Calculated properties

compound & symmetry & experimental value & method & result \\
\hline
AuAsO4 & #15 & - & r²SCANh & magnetic moment per atom 0.00 μB/atom \\
Sr2CoFeO6 & I4/mmm & SrFe0.5Co0.5O3 (alloy, Pm-3m): saturation moment per atom = 0.604 μB & r²SCAN & magnetic moment per atom 0.64 μB/atom \\
Cs2NiO3 & #2 & - & r²SCAN+U & calculated electronic band gap 1.01 eV \\
BaZnSb & P4/nmm & - & r²SCAN & V/N 30.9 Å³/atom \\
VGeSb & P4/nmm & - & r²SCAN & density ρ 7.86 g cm⁻³; energy relative to competing phases 60 meV/atom; cohesive energy per atom 3.86 eV per atom; DOS(EF) 0.26 per eV per atom \\
BaSiB2O6 & #4 & - & r²SCAN & calculated electronic band gap 6.74 eV \\
RbPbF3 & Pnma & - & HSE & calculated electronic band gap 5.61 eV \\
Hf3GeO8 & #215 & - & HSE & calculated direct band gap 6.14 eV; calculated energy gap including spin-orbit interaction 6.11 eV; density ρ 9.58 g cm⁻³; energy relative to competing phases 16 meV/atom \\